DFT results

When BeTe₂Zn (space group #26) is calculated with HSEsol, the average electron effective mass is 0.30 m_0.
We ran r2SCAN on BN₃Zn₃ (space group #123) and found that its computed E_gap is 0.00 eV.
When AcHLiSb (space group #156) is calculated with r2SCAN, the ε(0) is 19.3.
When FH₄Na₅ (space group #166) is calculated with HSE06, the formation energy is -0.74 eV atom⁻¹.
As measured, unstrained GaN (P63mc) has a highest zone-centre phonon of 692 cm⁻¹ (300 K, inelastic x-ray scattering). We ran r2SCAN on wurtzite GaN (space group P63mc) (+2% biaxial strain in the (11-20) plane) (remark: without LO-TO splitting) and found that its top zone-centre optical mode is 665 1/cm.
When Co7Al (space group Fm-3m) (+0.75% uniaxial strain along [001]) is calculated with PBEsol, the frequency of the lowest Γ-point optical mode (negative values denote imaginary frequencies) is 94.56 1/cm.
We ran HSE06 on FeNiSb (space group #189) (remark: not the ground state) and found that its formation energy is -0.06 eV atom⁻¹.
When BaCa₃O₄ (space group #194) is calculated with PBEsol (remark: doubtful: two programs disagree under PBEsol), the alloy formation enthalpy from the P63/mmc parent compounds BaO and CaO is 141.0 meV atom⁻¹.